{"compound": "AgInS2", "space_group": "Pna21", "method": "r2SCAN+rVV10", "mean atomic volume [A^3/atom]": 24.3, "measured": "volume = 24.22 Å³/atom (diffraction)"}
{"compound": "tetragonal ZrCuSiAs", "space_group": "P4/nmm", "method": "DFT-PBE", "DOS within ~0.4 eV of EF [states/eV per atom]": 0.198}